We ran GGA-PBEsol on InAl4N2As3 (R3m) and found that its atomic volume is 18.5 Å³ per atom.

When FeSi-type RuSi (+3% uniaxial strain parallel to [001]) is calculated with GGA-PBEsol, the atomic volume is 13.0 Å³ per atom.

We ran OFR2 on TaTiSi (I4/mmm) and found that its atomic volume is 15.4 Å³ per atom.

When Si4C3Ge (P-43m) (+0.5% isotropic strain within the (001) plane) is calculated with PET-OMAD-S (machine-learned potential), the atomic volume is 12.7 Å³ per atom.

When HgZnSe2 (P-4m2) (at 4.5 GPa) is calculated with DFT-LDA, the atomic volume is 23.1 Å³ per atom.

When Cd4HgSSe4 (R3m) (+1.6% biaxial strain in the (0001) plane) is calculated with HSE, the atomic volume is 28.9 Å³ per atom.

When Mg4Pt3AuGa2 (C2) is calculated with HISS, the atomic volume is 17.7 Å³ per atom.

We ran GGA-PBEsol on Fe2CrCSn (P4/mmm) (+3% uniaxial strain parallel to [001]) and found that its atomic volume is 11.5 Å³ per atom.

We ran HSE on V2Pd (Fmmm) and found that its atomic volume is 13.6 Å³ per atom.

When MgO (P42/mnm) is calculated with DFT-LDA, the atomic volume is 12.0 Å³ per atom. In experiments on MgO (Fm-3m), the volume is 9.34 Å³/atom (diffraction).

When KSrHgP (F-43m) is calculated with GGA-PBEsol, the atomic volume is 27.4 Å³ per atom.

We ran r²SCAN+SOC on InBAl3Sb5 (Imm2) and found that its atomic volume is 28.1 Å³ per atom.